DFT results

r2SCAN+D3(BJ) run on C26H18Se2 in P-1, at 2 GPa finished: computed smallest direct gap = 1.960 eV
DFT-PBEsol run on YReCo4 in F-43m finished: formation energy per atom = 0.12 eV per atom
DFT-r2SCAN run on CsB3S5 in P1 finished: me* = 1.10 m0
DFT-PBEsol run on hanawaltite (Hg7O3Cl2), (001) plane strained biaxially by +1% finished: cell volume per atom = 22.2 Å^3/atom; vs observed: unstrained Hg7O3Cl2 (Pbcm): volume 22.02 Å³/atom (diffraction)
r2SCAN+D3(BJ) run on ordered Hf0.5Ti0.5SSe in P-3m1, +1% (0001) biaxial strain, out-of-plane dimension fixed (remark: doubtful: the gap is so narrow that the bands may be crossed or inverted) finished: computed smallest direct gap = 0.038 eV
rev-vdW-DF2 run on ordered In0.375Ga0.625Se0.625S0.375 in P3m1, at p = 0.5 GPa finished: me* = 0.10 m0
PBEsol+DMFT run on Fe4PtPdNi2 in Cmmm finished: max. long-lived d moment (PM state) = 2.381 μB, largest instantaneous d-electron local moment = 2.677 μB
DFT-r2SCAN run on GaAlNSb in P3m1 finished: reflectance R at λ = 589 nm = 15.22 %, refractive index at a wavelength of 589 nm = 2.057, k (589 nm) = 0.600, refractive index at a wavelength of 193 nm = 1.557, k (193 nm) = 2.366
DFT-r2SCAN run on ZrRuFeGe in F-43m finished: ρ_calc = 9.255 g cm⁻³, average nearest-neighbor distance ⟨dNN⟩ = 2.654 Å, a = 6.129 Å, average of the 8 shortest interatomic distances from the Zr site = 2.654 Å
DFT-PBEsol run on BaScB2O6 in R-3 finished: minimum optical phonon frequency ω_min at the Γ point (imaginary modes negative) = 69.09 cm-1
DFT-PBEsol run on MgSb2O6 in P-421m finished: elastic stiffness coefficient c44 = 75.43 GPa, Poisson's ratio (Voigt–Reuss–Hill average) = 0.288, longitudinal wave velocity of the polycrystalline aggregate = 6.788 km s⁻¹, polycrystalline transverse sound velocity = 3.706 km s⁻¹, Debye temperature from elastic wave velocities = 542.6 K
TASK run on SnGe2O6 in P-31m (remark: doubtful) finished: directional harmonic mean hole mass ⟨1/mh*⟩⁻¹ = 2.691 m0
DFT-PBEsol run on Cr2BiTe6 in P-31m, antiferromagnetic order between adjacent (0001) planes finished: cell volume per atom = 27.4 Å^3/atom
DFT-PBEsol run on CoNi2Ga in P4/mmm finished: cell volume per atom = 11.0 Å^3/atom
DFT-PBEsol run on RuFe3Al4 in P4/mmm finished: polycrystalline transverse sound velocity = 4.070 km s⁻¹, Debye temperature from elastic wave velocities = 588.8 K
MACE-MPA-0 (machine-learned potential) run on zinc-blende Si0.5Ge0.5 in F-43m, -3.6% uniaxial deformation along [001], cell otherwise fixed finished: strain energy = 10.38 meV atom⁻¹, longitudinal stress in uniaxial tension (+) or compression (−) = -4.333 GPa